DFT results

GGA-PBEsol run on MgPt2In intermetallic in Pmm2, No. 25 finished: density of states within about 0.2 eV of the Fermi energy = 0.268 states/eV per atom, average Fermi velocity = 10.32 10⁵ m/s, isotropic shear modulus μ (Hill approximation) = 36.25 GPa, aggregate Young's modulus Y (VRH) = 100.8 GPa, polycrystalline Poisson's ratio ν (Hill average) = 0.390, longitudinal sound velocity vl (polycrystalline) = 3.880 km/s
HSE run on WAl2Cu intermetallic in P4/mmm, No. 123, using the WPt2Cu cell parameters (remark: doubtful) finished: average Fermi velocity = 7.491 10⁵ m/s
HSE run on InPd in P63/mmc finished: formation energy per atom = -0.60 eV atom⁻¹; vs measured: InPd (Pm-3m): formation enthalpy = -122.8 kJ/mol, or -0.6364 eV/atom (powder, 320 K, liquid-tin solution calorimetry)
GGA-PBEsol run on cesium thallium fluoride Cs3TlF4 in R3m, No. 160, -1% isotropic strain within the (0001) plane finished: frequency of the lowest Γ-point optical mode (negative values denote imaginary frequencies) = 35.42 cm⁻¹